Simulation summary

formula	symmetry	system	theory	result	measured
In3AlP4	I-42m	-	HSE06	calculated band gap Eg 2.05 eV	In3AlP4 (alloy, P63mc): band gap = 2.05 eV (nanostructure, 300 K, cathodoluminescence)
Au2HfAl	Fm-3m	-	the RPA on the rivals' mixture (on r2SCAN's orbitals)	RPA energy with respect to decomposition products 42 meV per atom	-
Heusler Co2MnGe	-	transition: Curie	r2SCAN linear response, Monte Carlo	Curie point from linear-response theory 1090 K	Curie temperature = 905 K
(01-12) CuFeO3 surface	R-3	-	r2SCAN+U+rVV10	surface energy γ 1.34 J/m²	-